1. BeCu2GeSe4 in I-42m, #121: r2SCAN+rVV10 average volume per atom 20.1 Å³ per atom
2. SrI2 in Pbca: r²SCAN average volume per atom 42.7 Å³ per atom [experimental value: volume 41.45 Å³/atom (diffraction)]
3. Ru5Rh7 in Amm2: r2SCAN+rVV10 average volume per atom 13.5 Å³ per atom
4. Ga2Au3Rb in Pnma, #62: r²SCAN average volume per atom 22.2 Å³ per atom [experimental value: volume 21.82 Å³/atom (293 K, diffraction)]
5. GaInZn2O5 in R3m, #160: r²SCAN average volume per atom 11.7 Å³ per atom
6. Cr3Si-type PtTi3: r²SCAN average volume per atom 15.9 Å³ per atom [experimental value: volume 15.91 Å³/atom (diffraction)]
7. Y3Ag in Pnma: r²SCAN average volume per atom 29.1 Å³ per atom
8. CuHg2InS4 in I-42m: r²SCAN average volume per atom 23.5 Å³ per atom
9. AgFeV2O7 in P-1: r2SCAN+U average volume per atom 12.9 Å³ per atom [experimental value: volume 12.93 Å³/atom (293 K, diffraction)]
10. W2GdRbO8 in C2/c, #15: r2SCAN+U+rVV10 average volume per atom 13.4 Å³ per atom [experimental value: volume 13.53 Å³/atom (293 K, diffraction)]
11. cadmium disulfate in P2_1/c, #14: r²SCAN average volume per atom 14.0 Å³ per atom
12. Sn8FeZn7Cu16Se24S8 in P1, #1: r²SCAN average volume per atom 22.2 Å³ per atom